Simulation summary

Within PBEsol, tetragonal SrSe₂ in I4/mcm (remark: without LO-TO splitting) is found to have a highest phonon wavenumber at q = 0 (without LO–TO splitting) of 259 cm⁻¹.
Within MACE-MPA-0 (machine-learned potential), rhombohedral ordered Mg₃Sb₁.₅As₀.₅ in R3̄m (remark: without LO-TO splitting) is found to have a highest phonon wavenumber at q = 0 (without LO–TO splitting) of 262 cm⁻¹.
Within PET-MAD-S 1.6 (machine-learned potential), rock-salt zirconium(IV) carbide in Fm3̄m (under 5 GPa) (remark: without LO-TO splitting) is found to have a highest phonon wavenumber at q = 0 (without LO–TO splitting) of 411 cm⁻¹. When ZrC (Fm-3m) at ambient pressure is measured, the zone-centre TO phonon is 434 cm⁻¹ (zone-centre optical mode, TO and LO not distinguished).
Within PET-OMat-S (machine-learned potential), orthorhombic TiTaSi₂ in Pmmm (remark: without LO-TO splitting) is found to have a highest phonon wavenumber at q = 0 (without LO–TO splitting) of 389 cm⁻¹.
orthorhombic Ge₂SiC in Pmm2 (uniaxially strained by +2% along [010]) was studied in PET-MAD-S 1.6 (machine-learned potential) (remark: doubtful: it relaxed to a cell whose proportions differ from the given one's by over 8%; without LO-TO splitting), where its highest phonon wavenumber at q = 0 (without LO–TO splitting) equals 667 cm⁻¹.
cubic perovskite barium zirconium oxide was studied in LDA (remark: without LO-TO splitting), where its highest phonon wavenumber at q = 0 (without LO–TO splitting) equals 524 cm⁻¹. In experiments on BaZrO3 (Pm-3m), the highest zone-centre phonon is 516 cm⁻¹ (cubic perovskite, single crystal, infrared reflectivity with Kramers-Kronig analysis).
Zn3Al2O6 in R3m was studied in SevenNet-l3i5 (machine-learned potential) (remark: without LO-TO splitting), where its highest phonon wavenumber at q = 0 (without LO–TO splitting) equals 681 cm⁻¹.
Within PBE, monoclinic zinc metasilicate in C2/m (uniaxially strained by +1% along [010]) (remark: without LO-TO splitting) is found to have a highest phonon wavenumber at q = 0 (without LO–TO splitting) of 879 cm⁻¹.
Within MACE-MPA-0 (machine-learned potential), rock-salt sodium fluoride (uniaxially strained by -2% along [110]) (remark: without LO-TO splitting) is found to have a highest phonon wavenumber at q = 0 (without LO–TO splitting) of 219 cm⁻¹. In experiments on unstrained NaF (Fm-3m), the highest zone-centre phonon is 250.5 cm⁻¹.
tetragonal Cd₂LaKO₄ in P4/mmm was studied in SevenNet-0 (machine-learned potential) (remark: without LO-TO splitting), where its highest phonon wavenumber at q = 0 (without LO–TO splitting) equals 474 cm⁻¹.
tiemannite (mercury(II) selenide) was studied in PBE (remark: without LO-TO splitting), where its highest phonon wavenumber at q = 0 (without LO–TO splitting) equals 110 cm⁻¹. Experiment gives it a highest zone-centre phonon of 133 cm⁻¹ (90 K, Raman scattering).
CuAu-ordered GaP₀.₅As₀.₅ was studied in PBE (remark: without LO-TO splitting), where its highest phonon wavenumber at q = 0 (without LO–TO splitting) equals 332 cm⁻¹.
orthorhombic GeSi₁₁ in Pmm2 (uniaxially strained by +2% along [010]) was studied in PBEsol (remark: without LO-TO splitting), where its highest phonon wavenumber at q = 0 (without LO–TO splitting) equals 502 cm⁻¹.
tetragonal silver monoiodide (+3% (001) biaxial strain, out-of-plane dimension fixed) was studied in GFN1-xTB (tight binding) (remark: doubtful: it relaxed to a cell whose proportions differ from the given one's by over 8%; without LO-TO splitting), where its highest phonon wavenumber at q = 0 (without LO–TO splitting) equals 130 cm⁻¹. Measurements on AgI (P63mc) find a highest zone-centre phonon of 112 cm⁻¹ (nanostructure, Raman scattering).
Within r²SCAN, a sheet of CoCl2 (+1.2% biaxial strain in its plane) (remark: without LO-TO splitting) is found to have a highest phonon wavenumber at q = 0 (without LO–TO splitting) of 259 cm⁻¹.
cubic ordered InSe₀.₇₅S₀.₂₅ in Pm3̄m (uniaxial strain ∥ [111]: +3%, transverse dimensions constant) was studied in r²SCAN (remark: without LO-TO splitting), where its highest phonon wavenumber at q = 0 (without LO–TO splitting) equals 142 cm⁻¹.
Pr2CuS4 in I4/mmm was studied in SevenNet-0 (machine-learned potential) (remark: without LO-TO splitting), where its highest phonon wavenumber at q = 0 (without LO–TO splitting) equals 423 cm⁻¹.
Within PET-OMAD-S (machine-learned potential), trigonal AlIn₅P₃As₃ in P3m1 (remark: without LO-TO splitting) is found to have a highest phonon wavenumber at q = 0 (without LO–TO splitting) of 353 cm⁻¹.
Within PBE, rhombohedral CdSnSTe in R3m (remark: without LO-TO splitting) is found to have a highest phonon wavenumber at q = 0 (without LO–TO splitting) of 161 cm⁻¹.
Within r²SCAN+D3(BJ), tetragonal Ca₂H₂ClBr in P4mm (remark: without LO-TO splitting) is found to have a highest phonon wavenumber at q = 0 (without LO–TO splitting) of 1055 cm⁻¹.
A sheet of WMoS4 (+1% biaxial strain in its plane) was studied in GFN1-xTB (tight binding) (remark: without LO-TO splitting), where its highest phonon wavenumber at q = 0 (without LO–TO splitting) equals 427 cm⁻¹.
Within PBEsol, orthorhombic ordered Cd₀.₇₅Hg₀.₂₅S₀.₂₅Te₀.₇₅ in Pmm2 (remark: without LO-TO splitting) is found to have a highest phonon wavenumber at q = 0 (without LO–TO splitting) of 260 cm⁻¹.
Within GFN1-xTB (tight binding), a 2D slab of elemental silicon (remark: without LO-TO splitting) is found to have a highest phonon wavenumber at q = 0 (without LO–TO splitting) of 584 cm⁻¹.
rock-salt ScN in Fm-3m (-1.2% uniaxial strain along [110]) was studied in PET-MAD-S 1.6 (machine-learned potential) (remark: without LO-TO splitting), where its highest phonon wavenumber at q = 0 (without LO–TO splitting) equals 381 cm⁻¹. Experimentally, ScN (Fm-3m) has a highest zone-centre phonon of 340.7 cm⁻¹ (film, spectroscopic ellipsometry).
Within PET-OMat-S (machine-learned potential), rhombohedral NbInS₄ in R3̄m (remark: without LO-TO splitting) is found to have a highest phonon wavenumber at q = 0 (without LO–TO splitting) of 353 cm⁻¹.
trigonal Sr₂PH in P3m1 was studied in vdW-DF-cx (remark: without LO-TO splitting), where its highest phonon wavenumber at q = 0 (without LO–TO splitting) equals 806 cm⁻¹.
Within PET-MAD-S 1.6 (machine-learned potential), Li2In3Sn2Pb in Pmmm (remark: without LO-TO splitting) is found to have a highest phonon wavenumber at q = 0 (without LO–TO splitting) of 226 cm⁻¹.
hexagonal ordered LiBeAs₀.₅Sb₀.₅ in P6̄m2 was studied in PBEsol (remark: without LO-TO splitting), where its highest phonon wavenumber at q = 0 (without LO–TO splitting) equals 643 cm⁻¹.
Al2PAs in R3m was studied in PET-MAD-S 1.6 (machine-learned potential) (remark: without LO-TO splitting), where its highest phonon wavenumber at q = 0 (without LO–TO splitting) equals 413 cm⁻¹.
Within PBEsol, dhcp palladium in P6₃/mmc (remark: without LO-TO splitting) is found to have a highest phonon wavenumber at q = 0 (without LO–TO splitting) of 229 cm⁻¹.
cubic Ge₃Sb₄ in I4̄3d was studied in PBEsol (remark: doubtful; without LO-TO splitting), where its highest phonon wavenumber at q = 0 (without LO–TO splitting) equals 148 cm⁻¹.
Within PBEsol, tetragonal gadolinium sesquioxide in P4̄m2 (remark: without LO-TO splitting) is found to have a highest phonon wavenumber at q = 0 (without LO–TO splitting) of 557 cm⁻¹. Experiment gives Gd2O3 (Ia-3) a highest zone-centre phonon of 569 cm⁻¹ (powder, Raman).